Crystal; Space group; System; Functional; Remark; Result; observed
SrPt2Al9; P6/mmm; -; TPSS; -; near-Fermi-level density of states (DOS, window half-width ≈ 0.4 eV) 0.377 states/eV per atom; -
Ni3C (trinickel carbide); R-3c; +2% axial strain along [11-20] at fixed cross-section; r²SCAN; without LO-TO splitting; top zone-centre optical mode 682 cm⁻¹; -
PdNiIn2; Fm-3m; -; PBEsol+SOC; -; near-Fermi-level density of states (DOS, window half-width ≈ 0.2 eV) 0.404 states/eV per atom; -
NbPd2Pt; P4/mmm; -; r²SCAN; without LO-TO splitting; top zone-centre optical mode 199 cm⁻¹; -
Li2TlPBr6; R-3; -; DD-RSH-CAM; -; theoretical E_gap 3.47 eV; -
GeSi8C; R3m; (10-10) in-plane biaxial strain of +1%; GGA-PBEsol; -; V/N 18.5 Å^3/atom; -
GdTaO4; P2/c; +1% biaxial strain in the (001) plane; r²SCAN; -; V/N 12.8 Å^3/atom; unstrained GdTaO4 (P2/c): volume = 12.61 Å³/atom (diffraction)
HfCuGa2; P4/mmm; -; HSE; -; V/N 15.9 Å^3/atom; -
RbCdBiBr3Cl3; P1; -; r²SCAN; -; "lowest zone-centre optic mode frequency (negative when imaginary) 28.15 cm⁻¹; average ε∞ 3.137; long-wavelength refractive index n∞ averaged over polarisation directions 1.771"; -
Ag3CuS2; R-3m; -; DFT-LDA; without LO-TO splitting; top zone-centre optical mode 458 cm⁻¹; -
Ag3Co4Si4; I-43m; -; HSE; doubtful: it includes the strain energy of another functional's geometry; formation energy 0.11 eV atom⁻¹; -
TiAuZnGa; Pmmm; -; SG4; -; formation energy -0.40 eV atom⁻¹; -